DFT results

[PET-OMat-S (machine-learned potential)] orthorhombic LiNiY2Mg in Cmmm, #65: formation energy = -0.20 eV atom⁻¹
[PBE+D4] NaCu7O4 in C2/m (remark: doubtful: it includes the strain energy of another functional's geometry): formation energy = -0.47 eV atom⁻¹
[RPBE] TaNbCo6 in P4/mmm (remark: doubtful: it includes the strain energy of another functional's geometry): formation energy = -0.10 eV atom⁻¹
[MACE-MPA-0 (machine-learned potential)] HGaO2 in Pnnm: formation energy = -1.70 eV atom⁻¹ [experiment: HGaO2 (Pnma): formation enthalpy = -705.1 kJ/mol (powder, from solubility measurements and heat-capacity entropy)]
[DFT (PBE)] Co4InGe in P-6m2: formation energy = 0.18 eV atom⁻¹
[PET-MAD-S 1.6 (machine-learned potential)] rhombohedral Ga7N4P3 in R3m, #160: formation energy = -0.35 eV atom⁻¹
[PBEsol+D3] rhombohedral BiSbTe3 in R3m, #160: formation energy = -0.18 eV atom⁻¹
[DFT-LDA] orthorhombic Ni6PtFe in Pmm2, #25 (remark: doubtful: it includes the strain energy of another functional's geometry): formation energy = -0.03 eV atom⁻¹